Calculated properties

formula & symmetry & system & measured & theory & result \\
\hline
HfSe3 & P21/m & - & - & r2SCAN+D3(BJ) & average volume per atom 24 Å^3/atom \\
InZnScO4 & Imma & - & - & GGA-PBEsol & m_e* 0.28 m₀ \\
In2Ga3P5 & R3m & - & Ga0.6In0.4P (alloy, F-43m): optical gap = 1.85 eV (continuous film 3-3.5 nm thick on GaP(111), ion-implanted and annealed, light absorption edge extrapolation) & r²SCAN & computed smallest direct gap 1.208 eV \\
NbAlO4 & Cmmm & +3% uniaxial strain parallel to [100] & - & HSE & unit-cell edge length a 6.547 Å; b 6.489 Å; cell length c 2.963 Å; D_calc 4.851 g/cm3; nearest-neighbor distance averaged over all atoms 1.953 Å; smallest first-neighbour distance of niobium 1.969 Å \\
CsCl-type AlRh & - & (110) biaxial strain, ε_∥ = -3%, ε_⊥ = 0 & - & HSE & density of electronic states g(E) within roughly 0.2 eV on either side of the Fermi level 0.160 states/eV per atom; average Fermi velocity 8.250 10⁵ m/s; energy difference ΔE with respect to the unstrained lattice 41.72 meV/atom; average in-plane stress (tensile positive) -18.55 GPa \\
TaRbSI4 & C2 & - & - & GGA-PBEsol & average ε_∞ 6.323; isotropically averaged refractive index n(λ → ∞) 2.514 \\
NbOClBr2 & C2 & - & - & B1WC & computed smallest direct gap 3.170 eV \\
Lu4Ba3O9 & R3 & - & band gap = 5.64 eV (powder, diffuse reflectance) & r2SCAN+SOC & computed smallest direct gap 3.770 eV \\